First-principles data

GGA-PBE predicts that orthorhombic ZnHoCsTe3 in #63 has an a of 4.424 Å and a c of 11.696 Å. Measurements on ZnHoCsTe3 (Cmcm) find a = 4.376, b = 16.721, c = 11.582 Å (153 K, diffraction, on the paper's own axes).

optB88-vdW predicts that CsCl-type GaRh has an a of 3.039 Å. In the lab, it shows a = 3.01 Å (CsCl type).

OFR2 predicts that full-Heusler VRu2Si has an a of 5.881 Å.

GGA-PBE predicts that C15 Rh2Sm has an a of 7.611 Å. When Rh2Sm (Fd-3m) is measured, a = 7.492 Å (MgCu2 type, Rh-rich).